{"compound": "cobalt chloride CoCl₂", "space_group": "#164", "system": "two-dimensional (2D) nanosheet, 1L nanosheet", "method": "revPBE", "calculated band gap [eV]": 0.47, "measured": "CoCl2 (R-3m): band gap = 3.9 eV (film, 1 layer, scanning tunnelling spectroscopy at low temperature)"}
{"compound": "TaMo2B6", "space_group": "P6/mmm", "system": "neutral Ta vacancy, 36-atom cell, from the pure elements", "method": "MACE-MPA-0 (machine-learned potential)", "formation energy [eV]": 1.90}
{"compound": "NiSi2", "space_group": "Fm-3m", "system": "(111) surface, 9.3 Å film", "method": "r2SCAN", "remark": "doubtful: it includes the strain energy of another functional's geometry", "surface energy [J/m²]": 1.12}
{"compound": "ζ-Fe₂N", "system": "(001) slab, 7.1 Å thick film", "method": "PBE", "magnetic moment [μB per atom]": 1.17}
{"compound": "titanium palladium silicide TiPdSi₂", "space_group": "#26", "method": "PBEsol", "lattice constant a [Å]": 3.728, "lattice constant b [Å]": 4.756, "lattice constant c [Å]": 6.524}
{"compound": "lithium indium oxide LiInO₂", "space_group": "#166", "method": "PBEsol", "shear modulus (Hill average) [GPa]": 47.00, "Young's modulus (Hill average) [GPa]": 122.2, "elastic constant C11 [GPa]": 239.5, "elastic constant C12 [GPa]": 83.94, "elastic constant C13 [GPa]": 42.48}
{"compound": "ordered PbSe₀.₂₅S₀.₇₅", "space_group": "#221", "system": "neutral Se vacancy (V(Se)), 32 atoms per supercell", "method": "rSCAN", "calculated gap between filled and empty levels [eV]": 0.000}
{"compound": "HfVO4", "space_group": "P21", "system": "neutral Li interstitial, 24-atom cell", "method": "PBE0", "remark": "doubtful", "calculated widest gap near the Fermi level [eV]": 1.950}
{"compound": "B27 TiSi", "system": "(001) slab, 9.9 Å thick film", "method": "LDA", "work function [eV]": 4.22}
{"compound": "InBi intermetallic", "space_group": "#129", "method": "PBEsol", "density of states within about 0.2 eV of the Fermi level [states/eV per atom]": 0.266}
{"compound": "tungsten gallium nitride W₃GaN", "space_group": "#221", "method": "PBEsol", "lattice constant a [Å]": 4.084}
{"compound": "Fe3Sn", "space_group": "Fm-3m", "method": "LAK", "density of states within about 0.4 eV of the Fermi level [states/eV per atom]": 0.767, "spin polarisation near the Fermi level [%]": -63.98, "largest spin moment on one atom [μB]": 2.966, "measured": "Fe3Sn (P63/mmc): ordered moment = 2.2 μB (for Fe, saturation magnetisation)"}
{"compound": "rutile-type IrO₂", "system": "neutral Ir vacancy (V(Ir)), Ir-rich case, periodic cell with 24 atoms", "method": "PBEsol", "remark": "doubtful: it includes the strain energy of another functional's geometry", "formation energy [eV]": 3.06}
{"compound": "ordered In₀.₅Ga₀.₅S₀.₂₅Se₀.₇₅", "space_group": "#8", "system": "two-dimensional (2D) nanosheet, N = 2 layers", "method": "PBE+D3(BJ)", "remark": "doubtful", "ionization energy [eV]": 5.58}
{"compound": "TaW₃GeSi₇", "space_group": "#8", "system": "neutral Si vacancy (V(Si)) (site 6 of 7), 36 atoms per supercell", "method": "r²SCAN+SOC", "density of states within about 0.4 eV of the Fermi level [states/eV per atom]": 0.289}
{"compound": "ordered Ga₀.₆₂₅Al₀.₃₇₅Se", "space_group": "#156", "method": "r²SCAN+D3(BJ)", "lattice constant a [Å]": 3.751, "lattice constant c [Å]": 32.37}